Computed values

We ran DFT (LDA) on neutral Kr at an interstitial site (Kr<sub>i</sub>) in K<sub>2</sub>ZnO<sub>2</sub> [No. 72] (30-atom supercell, referenced to the pure elements) (remark: doubtful: it includes the strain energy of another functional's geometry) and found that its E<sub>f</sub> is 2.03 eV.
We ran DFT-r2SCAN on a P-on-N substitution (P<sub>N</sub>) (next to 2 Nb and 4 Ti) in Ti<sub>3</sub>Nb<sub>2</sub>C<sub>2</sub>N<sub>3</sub> [No. 139] (1 out of 15) and found that its length of lattice vector a is 3.095 Å, its c is 21.97 Å, its average of the 6 shortest interatomic distances from the doping site is 2.405 Å and its change in average atomic volume is 2.479 %.
We ran vdW-DF-cx on Cd substituting for Sc in orthorhombic LaScO3 [Pnma] (1 in 8) and found that its computed widest DOS gap near the Fermi level E<sub>F</sub> is 3.612 eV and its computed E<sub>gap</sub> (HOMO-LUMO) is 0.000 eV. Experimentally, undoped LaScO3 (Pnma) has a band gap of 6.0 eV (onset of optical conductivity).
When a (110)-oriented film of Zr<sub>3</sub>Fe<sub>2</sub>Rh (~9 Å thick ({110} of the parent cubic lattice), outermost Fe replaced by Co) is calculated with DFT-PBEsol, the net magnetic moment μ is 0.03 μB per atom.
When an Ag-on-Pt substitution (Ag<sub>Pt</sub>) (4-fold site) in Sr<sub>2</sub>RuPt<sub>3</sub>Ge<sub>4</sub> [No. 115] (1 out of 9) is calculated with DFT-HSE06, the density of electronic states g(E) within roughly 0.4 eV on either side of the Fermi level is 0.341 states/eV per atom.
When RuRhZnSn [F-43m] is calculated with PET-OMAD-S (machine-learned potential), the compression modulus is 187 GPa.
We ran DFT-HSE06 on a neutral Zn vacancy defect (Vac<sub>Zn</sub>) (site 2 of 3) in CaAg<sub>2</sub>Zn<sub>9</sub> [No. 12] (periodic cell with 36 atoms) and found that its density of electronic states g(E) within roughly 0.4 eV on either side of the Fermi level is 0.240 states/eV per atom.
We ran HISS on the (10-11) Ti<sub>10</sub>Sn<sub>7</sub> surface [No. 162] (8.7 Å slab) and found that its density of electronic states g(E) within roughly 0.2 eV on either side of the Fermi level is 0.547 states/eV per atom.
We ran DFT-HSE06 on a neutral S vacancy defect (Vac<sub>S</sub>) (site 3 of 3) in Ba<sub>2</sub>HgS<sub>3</sub> [No. 62] (48-atom supercell, referenced to the pure elements) and found that its E<sub>f</sub> is 1.79 eV.
When LaAlGe<sub>2</sub> [No. 164] is calculated with DFT (LDA), the V/N is 21.9 Å³ per atom.
We ran DFT-r2SCAN on the (10-10) Mg<sub>3</sub>Y<sub>3</sub>PdCu<sub>2</sub> surface [No. 189] (12.8 Å slab) and found that its average nearest-neighbor distance ⟨d<sub>NN</sub>⟩ is 2.798 Å, its slab thickness between the outermost nuclei is 11.39 Å and its smallest interatomic separation is 2.672 Å.
We ran DFT-PBEsol on the (100) FrNa<sub>2</sub>AsS<sub>4</sub> surface [No. 121] (10.8 Å slab) and found that its surface energy σ is 0.26 J/m2.